{"formula": "BaMnIn₂O₅", "sg": "I4/mcm", "xc": "DFT (r2SCAN)", "largest atomic moment [μB]": 3.72, "magnetisation [T]": 0.00, "lead of parallel spins over the best other order [meV per magnetic atom]": -37}
{"formula": "Ce₂CuSi₃", "sg": "P6/mmm", "xc": "DFT (r2SCAN)", "formation energy [eV/atom]": -0.75}
{"formula": "B1 rubidium fluoride", "xc": "PBE0", "volume [Å³/atom]": 23.0, "observed": "volume = 22.43 Å³/atom (diffraction)"}
{"formula": "NiCoO₂(OH)₂", "sg": "P1", "xc": "r²SCAN+U+rVV10", "formation energy [eV/atom]": -1.08}
{"formula": "Sr₂Bi₂Ti₂OF₂", "sg": "I4/mmm", "xc": "DFT (r2SCAN)", "net magnetic moment [μB/atom]": 0.00}
{"formula": "ScRhSiH", "sg": "Pnma", "xc": "DFT (r2SCAN)", "formation energy [eV/atom]": -0.87}
{"formula": "Li₃AlP₂", "sg": "Ibam", "xc": "G0W0 with the Wannier-Mott model (from r²SCAN)", "energy of the lowest direct exciton by G0W0 and the Bethe-Salpeter equation [eV]": 2.83}
{"formula": "Cu₂TaNbSe₄", "sg": "P3m1", "xc": "r²SCAN+rVV10", "formation energy [eV/atom]": -0.66}
{"formula": "Ti2FeNiSb2", "sg": "P-4m2", "xc": "DFT (r2SCAN)", "formation energy [eV/atom]": -0.57}
{"formula": "SrCuBS₃", "sg": "C2/m", "xc": "DFT (r2SCAN)", "formation energy [eV/atom]": -1.07}
{"formula": "silicon diphosphide", "sg": "P-42m", "xc": "r²SCAN+rVV10", "volume [Å³/atom]": 18.2, "observed": "SiP2 (Pa-3): volume = 15.36 Å³/atom (diffraction)"}
{"formula": "Ca₂Ni₃Ru₃B₄", "sg": "Imm2", "xc": "DFT (r2SCAN)", "formation energy [eV/atom]": -0.35}